Simulation summary

crystal & symmetry & measured & method & remark & enthalpy of formation [eV atom⁻¹] \\
\hline
In5BN3P3 & Cm & - & DFT-PBEsol & - & 0.17 \\
hexagonal InRbS2 & P63/mmc & - & DFT-PBEsol & - & -0.91 \\
AlB3N4 & P-6m2 & - & PET-OMat-S (machine-learned potential) & doubtful: it includes the strain energy of another functional's geometry & -0.63 \\
hexagonal AgRu & P-6m2 & - & WC & doubtful: it includes the strain energy of another functional's geometry & 0.59 \\
hexagonal PtSi & P63mc & PtSi (Pnma): formation enthalpy = -120 kJ/mol (298.15 K) & SCAN & doubtful: it includes the strain energy of another functional's geometry & -0.50 \\
trigonal ordered ZnS0.625Se0.375 & P3m1 & - & PET-OMat-S (machine-learned potential) & - & -0.77 \\
ZrTiO4 & P2/c & ZrTiO4 (orthorhombic alpha-PbO2 type, disordered, Pbcn): formation enthalpy = -2015 kJ/mol, or -3.481 eV/atom (powder, 298 K, oxide-melt solution calorimetry with tabulated oxide enthalpies) & MACE-MPA-0 (machine-learned potential) & - & -3.34 \\
ZrSiC2 & R3m & - & DFT-PBE & - & -0.01 \\
corundum-type Mg4Ta2O9 & P-3c1 & - & DFT-r2SCAN & doubtful: it includes the strain energy of another functional's geometry & -3.09 \\
tetragonal SnMgO2 & P4mm & - & DFT (LDA) & doubtful: it includes the strain energy of another functional's geometry & -1.86 \\
monoclinic Hf2TiSiO8 & Pm & - & DFT (LDA) & doubtful: it includes the strain energy of another functional's geometry & -3.42 \\
cubic WMnCd2O6 & Fm-3m & - & PBE+U & - & -1.64 \\
trigonal HgCdSeTe & P3m1 & - & MS2 & doubtful: it includes the strain energy of another functional's geometry & -0.29 \\
cubic Co4MoTi & F-43m & - & SevenNet-l3i5 (machine-learned potential) & - & -0.23 \\
W2Ti2SeTe7 & P3m1 & - & PET-OMat-S (machine-learned potential) & doubtful: it includes the strain energy of another functional's geometry & -0.36 \\
tetragonal CdGe4Se2Te3 & I4mm & - & DFT-PBE & - & -0.16 \\